DFT results

With r²SCAN, we obtain for vaterite CaCO$_3$ in C2/c a calculated band gap E$_g$ of 5.79 eV.

Calculations on ZnMg$_2$CuLi$_2$Rb$_3$TeS$_5$ in Imm2 with DD-r²SCANH with spin-orbit coupling yield a calculated band gap E$_g$ of 3.20 eV.

With HSE06, we obtain for Mg$_4$CsB$_3$N$_6$ in P-1 a calculated band gap E$_g$ of 3.78 eV.

When CoGa3 (P42/mnm) is measured, the band gap is 0 eV (tetragonal, a metal, no gap). With HSE06, we obtain for CoGa3 in P42/mnm a calculated band gap E$_g$ of 0.00 eV.

Experimentally, ZnS (β, F-43m) has a band gap of 3.6 eV (0 K). With HSE06, we obtain for ZnS in P6$_4$22 a calculated band gap E$_g$ of 2.74 eV.

Experiment gives BiNa3O4 (P2/c) a band gap of 2.61 eV (monoclinic, powder). With evGW0, we obtain for BiNa$_3$O$_4$ in P2/c a calculated band gap E$_g$ of 3.55 eV.

Measurements on Bi2O3 (phase not stated) find a band gap of 2.8 eV (300 K, direct). Calculations on Bi$_2$O$_3$ in R3 with HSE06 yield a calculated band gap E$_g$ of 3.24 eV.

Calculations on InGaF4 in P21/c with r²SCAN yield a calculated band gap E$_g$ of 2.26 eV.

In the lab, Mg2PN3 (Cmc21) shows a band gap of 5.0 eV (powder, diffuse reflectance). Calculations on wurtzite-derived Mg$_2$PN$_3$ with DD-RSH-CAM yield a calculated band gap E$_g$ of 6.02 eV.

As measured, CdLi2GeS4 (Pmn21) has an optical gap of 3.15 eV (powder, direct, diffuse reflectance). Calculations on CdLi$_2$GeS$_4$ in I-4 with HSE06 yield a calculated band gap E$_g$ of 3.78 eV.

With r²SCAN, we obtain for TiThLaRbO$_6$ in P4/nmm a calculated band gap E$_g$ of 2.12 eV.

Calculations on Al2GeSe in Pna21 with HSE06 yield a calculated band gap E$_g$ of 1.96 eV.